First-principles data

## SmPd2Al3 (No. 191)
DFT (PBEsol) results
formation energy: -0.9 eV/atom

## tetragonal PbWO4
PBE0 results
lattice constant a: 5.498 Å
lattice constant c: 12.105 Å
expt.: a = 5.46, c = 12.05 Å (stolzite)

## Cd4P2I3 (No. 61), r2SCAN+rVV10 optimized structure
CAM-B3LYP results
computed least direct gap: 4.93 eV

## ErPdSb (F-43m)
r2SCAN+D3 results
isotropic shear modulus: 52.2 GPa
isotropic Young's modulus: 134 GPa
isotropic Poisson's ratio: 0.286
elastic constant C11: 167 GPa
elastic constant C12: 73.7 GPa
elastic constant C13: 73.7 GPa
expt.: Young's modulus = 123 GPa (half-Heusler, polycrystal, PEM)

## Cs2AgSbCl6 double perovskite (Fm-3m), on the r2SCAN+rVV10 structure
DD-r2SCANH with spin-orbit coupling results
computed band gap: 2.9 eV

## CuV2S4 (No. 227)
rev-vdW-DF2 results
remark: in its own antiferromagnetic order
magnetic moment: 0.0 μB/atom

## BaSm2Ti4O12 (No. 6)
PBE0 results
lattice constant a: 12.142 Å
lattice constant b: 7.598 Å
lattice constant c: 22.492 Å
cell angle β: 90.40 degrees

## CsYZnSe3 (No. 63)
B3LYP results
computed least direct gap: 3.41 eV
expt.: band gap = 2.29 eV ((001) face, optical)

## rock-salt CaO (No. 225)
r2SCAN0 results
highest phonon at Γ with LO-TO splitting: 587 cm⁻¹
LO phonon at Γ: 587 cm⁻¹
expt.: zone-centre LO phonon = 577 cm⁻¹

## Fe2BP3O12 (P63/m)
PBE+D3 results
remark: D3 may have made this false
spin moment of Fe: 3.76 μB

## BaMn2As2 (No. 139)
r2SCAN+D3 results
longitudinal speed of sound: 4.06 km/s
transverse speed of sound: 2.36 km/s
Debye temperature: 272 K
expt.: Debye temperature = 246 K (tetragonal ThCr2Si2-type, calorimetric, low-temperature heat capacity)

## Cu3N (Pm-3m)
r2SCAN-L results
volume: 14 Å³/atom
expt.: volume = 13.87 Å³/atom (diffraction)

## CsInCl3 (No. 87), r2SCAN+rVV10 optimized structure
CAM-B3LYP results
computed band gap: 5.2 eV
expt.: optical gap = 2.9 eV (charge-ordered distorted double perovskite, 300 K, optical absorbance in diamond anvil cell)

## Cs2AgBiCl6 double perovskite (No. 225)
r2SCAN meta-GGA results
cohesive energy: 3.00 eV per atom

## Mg2Si (Fm-3m)
optB86b-vdW results
formation energy: -0.2 eV/atom
expt.: formation enthalpy = -63.59 kJ/mol (cubic)

## sinoite (Si2ON2)
vdW-DF2 results
lattice constant a: 8.992 Å
lattice constant b: 5.564 Å
lattice constant c: 4.930 Å
expt.: a = 8.871, b = 5.491, c = 4.85 Å (diffraction, on the paper's own axes)

## Co2FeGa (No. 225)
AM05 results
formation energy: -0.2 eV/atom
expt.: formation enthalpy = -103 kJ/mol, or -0.267 eV per atom (give or take 0.027, at 298 K, by direct synthesis calorimetry)

## rock-salt CrN (Fm-3m)
vdW-DF3-opt2 results
remark: in the listed cell's axes, as a mean over any domains of the calculated Pmmn structure
elastic constant C11: 579 GPa
elastic constant C12: 111 GPa
elastic constant C13: 111 GPa
elastic constant C33: 579 GPa
elastic constant C44: 118 GPa
elastic constant C66: 118 GPa
expt.: CrN (Fm-3m): C11 = 540 GPa (film, X-ray diffraction strain analysis of a polycrystalline coating)

## L12 ScAl3 (No. 221)
PBEsol, at 300 K with vibrations, on the crystal relaxed again in that results
volume: 17 Å³/atom

## LiH (Fm-3m)
r2SCAN meta-GGA results
remark: of the electrons alone, at long wavelengths
refractive index: 1.96
expt.: refractive index = 1.9 (prism indices at 436-589 nm extrapolated to infinite wavelength)

## L12 FePd3
LAK results
lattice constant a: 3.953 Å
expt.: a = 3.855 Å (Cu3Au type, X-ray diffraction)

## γ-TiAl
HSEsol results
lattice constant a: 2.790 Å
lattice constant c: 4.087 Å
expt.: TiAl (tetragonal P4/mmm): a = 2.826, c = 4.074 Å (phase in multiphase Dy-doped Ti-Al alloy, XRD Rietveld refinement)

## B1 KF
vdW-DF2 results
volume: 20 Å³/atom
expt.: volume = 19.11 Å³/atom (diffraction)

## spinel ZnCr2Se4
r2SCAN meta-GGA results
cohesive energy: 3.52 eV per atom

## rutile MnF2 (P42/mnm)
LAK results
bulk modulus: 101 GPa
expt.: bulk modulus = 88.8 GPa (rutile, 300 K, adiabatic, Hill average of single-crystal constants, pulse ultrasonic)

## YNiAl (No. 189)
PBE+D3 results
lattice constant a: 6.944 Å
lattice constant c: 3.801 Å
expt.: a = 7.036, c = 3.839 Å (polycrystal, powder X-ray diffraction)

## EuO (Fm-3m)
BEEF-vdW results
longitudinal speed of sound: 4.53 km/s
transverse speed of sound: 2.68 km/s
Debye temperature: 344 K
expt.: Debye temperature = 350 K

## ErVO4 (I41/amd)
HSE06+D3 results
formation energy: -3.1 eV/atom

## orthorhombic SiS2 (No. 72)
optB88-vdW results
formation energy: -0.7 eV/atom
expt.: formation enthalpy = -250.6 kJ/mol, or -0.8658 eV/atom (298 K)

## Gd(NO3)(OH)2 (No. 4)
HSE06+D3 results
spin moment of Gd: 6.89 μB

## RbBa2P5O15 (No. 7)
PBE0 results
lattice constant a: 8.758 Å
lattice constant b: 7.388 Å
lattice constant c: 14.045 Å
cell angle β: 128.54 degrees

## ilmenite-type NiTiO3
vdW-DF3-opt2 results
spin moment of Ni: 1.47 μB
expt.: ordered moment = 2.25 μB (ilmenite, for Ni)